Calculated properties

NaAg2AlF6 (Fm-3m) (1.5 GPa) was studied in TASK, where its calculated smallest direct gap equals 4.616 eV. Within LDA, KSbF6 (Fm-3m) is found to have a calculated smallest direct gap of 4.989 eV. Within PBEsol, YSc2Ga2N5 (R3m) (in the unit cell of YSc2In2N5) is found to have a calculated smallest direct gap of 1.011 eV. Within HSE06, B7PAs2Sb4 (R3m) is found to have a calculated smallest direct gap of 1.632 eV. Within GW (G0W0 from PBE), cesium auride (CsAu) (Pm-3m) (2 GPa) is found to have a calculated smallest direct gap of 2.004 eV. Within r²SCAN+rVV10, Sn2H2Cl4 (P2_1/c) is found to have a calculated smallest direct gap of 3.678 eV. Within r²SCAN, Cu6TaVTe8 (P-4m2) (+1% biaxial strain in the (110) plane) is found to have a calculated smallest direct gap of 0.984 eV. Within r²SCAN+D3(BJ), 33R-SiC (R3m) (at 8 GPa) is found to have a calculated smallest direct gap of 3.597 eV. Experiment gives SiC (3C, F-43m) at ambient pressure a smallest direct gap of 6.0 eV (298 K). B7As3Sb4 (R3) (biaxially strained by -3.6% in the (0001) plane) was studied in HSEsol, where its calculated smallest direct gap equals 2.244 eV. SbGaBr6 (R-3) was studied in B1WC, where its calculated smallest direct gap equals 2.470 eV. Within r²SCAN, ilmenite cadmium titanate (R-3) (6 GPa) is found to have a calculated smallest direct gap of 3.657 eV. In the lab, CdTiO3 (R-3) shows a band gap of 4.03 eV (film, 174.85 nm, UV-Vis transmission). Within rev-vdW-DF2, SnBr2O3S2 (P3_121) is found to have a calculated smallest direct gap of 0.753 eV. La4SiGeBr4 (P2/m) was studied in HSE06+D3, where its calculated smallest direct gap equals 0.739 eV. Cd6BeS3Te4 (R3m) was studied in r²SCANh, where its calculated smallest direct gap equals 1.030 eV. Within r²SCANh, HfClI3 (P6_3mc) is found to have a calculated smallest direct gap of 4.146 eV. Within HSE06, B7N2P2As3 (Cm) is found to have a calculated smallest direct gap of 1.817 eV and a hole mass (harmonic mean over directions) of 0.294 m_e. CdPbHg4Zn2Te8 (Cm) was studied in HSE06, where its calculated smallest direct gap equals 0.699 eV. Within HSE06, Ca3YNP2 (Immm) is found to have a calculated smallest direct gap of 1.676 eV. LiBaYICl5 (P1) (in the unit cell of LiBaBiICl5) was studied in PBEsol, where its calculated smallest direct gap equals 4.159 eV. Within r²SCAN, Sc3Ga3WO12 (R3) (in the unit cell of Sc3In3WO12) is found to have a calculated smallest direct gap of 3.637 eV. Ti4Se5S3 (Pm) (in the unit cell of Hf4Se5S3) was studied in HSE06+D3(BJ), where its calculated smallest direct gap equals 0.744 eV. Within r²SCAN, SrSnSe2 (P4/mmm) is found to have a calculated smallest direct gap of 0.204 eV. Within evGW0@r²SCAN, delta-vanadyl phosphate (-1% uniaxial strain parallel to [001]) is found to have a calculated smallest direct gap of 4.485 eV. Within AM05, wurtzite ZnTe (P63mc) is found to have a calculated smallest direct gap of 1.284 eV. In the lab, ZnTe (P63mc) shows a band gap of 2.3 eV (nanostructure, micro-photoluminescence of single nanowires at room temperature).